Simulation summary

In the lab, ZnS0.4Se0.6 (alloy, F-43m) shows a band gap of 2.83 eV (film, optical transmittance). We ran PBE on ordered ZnS0.4Se0.6 [I-4m2] (+1.5% biaxial strain parallel to (100)) and found that its calculated band gap is 1.2 eV.
We ran PET-OMat-S (machine-learned potential) on ThRu3Si2 [P6/mmm] (+3% (11-20) biaxial strain, out-of-plane dimension fixed) and found that its E_strain is 39.72 meV per atom and its mean in-plane stress (negative in compression) is 11.76 GPa.
When HfNbCN [P4/mmm] is calculated with PET-MAD-S 1.6 (machine-learned potential), the atomic volume is 11 Å3/atom.
When LaBiAl2O6 [P42/mcm] (-3% biaxial strain in the (001) plane) is calculated with PET-OMat-S (machine-learned potential), the E_strain is 20.48 meV per atom and the mean in-plane stress (negative in compression) is -10.44 GPa.
When GeSi2 [I-4m2] (+2% uniaxial deformation along [001]) is calculated with PBE, the length of lattice vector a is 3.910 Å, the c-axis lattice parameter is 16.96 Å, the crystallographic density D_x is 3.299 g/cc, the mean NN distance is 2.405 Å, the shortest Si–neighbor distance in the first coordination shell is 2.388 Å and the longest Si–X distance (X = first-shell neighbor) is 2.427 Å.
When LaAg2 [Imma] (+3% biaxial strain parallel to (010)) is calculated with MACE-MPA-0 (machine-learned potential), the atomic volume is 25 Å3/atom.
When W4Mo2Ir3Ag3 [Pm] is calculated with optB88-vdW (remark: doubtful: it includes the strain energy of another functional's geometry), the formation energy per atom is 0.2 eV/atom.
We ran PBE+D3(BJ) on Cu2HN [R3m] and found that its formation energy per atom is 0.6 eV/atom.
We ran LDA on Co2NiSn6 [P-3m1] and found that its mean density of states in a window of roughly ±0.2 eV centred on E_F is 0.378 states/eV per atom.
When Se (P3221) is measured, the bulk modulus is 9.1 GPa (hexagonal, 298 K). We ran LDA on gray selenium (Se) and found that its bulk modulus is 39 GPa.
When RuCoNiSi6 [P3m1] (+1% biaxial strain parallel to (0001)) is calculated with PBEsol, the mean density of states in a window of roughly ±0.2 eV centred on E_F is 0.359 states/eV per atom, the E_strain is 2.574 meV per atom and the mean in-plane stress (negative in compression) is 3.050 GPa.
Experiment gives MgF2 (P42/mnm) a static permittivity of 5.5. When rutile MgF2 [P42/mnm] is calculated with r2SCAN, the static relative permittivity is 5.
When Ga2BC2 [I4/mmm] is calculated with PBE, the atomic volume is 11 Å3/atom.
We ran HSE06 on K3NaCuCl6 [R-3m] and found that its net spin moment is 0.1 μB/atom.
When ordered CdS0.5Se0.5 [Cm] is calculated with Stillinger-Weber (force field), the total energy with respect to the Cm configuration with 44% unlike-atom pairs is 0.664 meV per atom.
When ordered GeTe0.5Se0.5 [P4/mmm] is calculated with rev-vdW-DF2, the Voigt–Reuss–Hill shear modulus is 42.05 GPa, the Young's modulus (Voigt–Reuss–Hill average) is 100.2 GPa, the elastic stiffness constant C11 is 108.4 GPa, the elastic stiffness constant C12 is 53.67 GPa, the elastic stiffness constant C13 is 0.70 GPa and the elastic stiffness constant C33 is 159.1 GPa.
When GeSi5 [C2/m] (-0.5% uniaxial deformation along [001]) is calculated with PBE (remark: doubtful: the k-points may have missed a band edge, or a crossing of bands), the calculated band gap is 0.4 eV.
We ran PET-OMat-S (machine-learned potential) on Cd2SeTe [P3m1] (+1.5% biaxial strain in the (0001) plane) and found that its lowest optical phonon frequency at Γ (imaginary shown as negative) is 33.01 cm⁻¹.
We ran HSE06@PBE on Sn2HfSiO8 [R3m] and found that its calculated smallest valence-to-conduction band gap at the same k-point is 4.718 eV.
We ran PET-OMat-S (machine-learned potential) on ZrTiNb4N6 [C2] and found that its atomic volume is 11 Å3/atom.
When ScBiFe2O6 [P4/mmm] is calculated with PBE, the calculated band gap is 0.0 eV.
When TiHf2NbO8 [Pmmm] (+2.4% (100) biaxial strain, out-of-plane dimension fixed) is calculated with SevenNet-0 (machine-learned potential), the E_strain is 17.30 meV per atom and the mean in-plane stress (negative in compression) is 8.912 GPa.
When WZrS2Te2 [Pm] is calculated with optB88-vdW, the mean density of states in a window of roughly ±0.4 eV centred on E_F is 0.315 states/eV per atom.
We ran LAK on BiMn2VO7 [Cm] (-1% biaxial strain in the (001) plane) and found that its effective mass of electrons is 1.22 m_e.
We ran PBEsol on molybdenum diboride [P6_3/mmc] (pressure: 16 GPa) and found that its volume change is -4.561 %.
When Zn4S3Se [P3m1] is calculated with PBEsol, the static relative permittivity is 9.
When Ag6InSn [P4/mmm] (-2% uniaxial strain along [001]) is calculated with PBEsol, the mean density of states in a window of roughly ±0.2 eV centred on E_F is 0.300 states/eV per atom, the E_strain is 0.886 meV per atom and the uniaxial tensile stress (negative in compression) is -0.614 GPa.
When ordered TiSe0.5S0.5 [P-6m2] is calculated with PBE, the mean density of states in a window of roughly ±0.2 eV centred on E_F is 0.595 states/eV per atom and the mean carrier speed at the Fermi energy is 2.364 10⁵ m/s.
We ran PBE+U on Cs3VGe2O7 [C2/c] and found that its length of lattice vector a is 9.800 Å, its b lattice parameter is 18.10 Å, its c-axis lattice parameter is 7.892 Å and its ∠(a, c) of the conventional cell is 126.9 deg.
When CuMnNiF6 [P42nm] is calculated with PBE+U, the atomic volume is 12 Å3/atom.
When ordered Sn0.5Ge0.5Te [Pm] (+1% biaxial strain parallel to (001)) is calculated with PET-OMat-S (machine-learned potential), the atomic volume is 32 Å3/atom.
When MgZn5O6 [R3] is calculated with PBE+D3(BJ) (remark: doubtful: it includes the strain energy of another functional's geometry), the formation energy per atom is -1.6 eV/atom.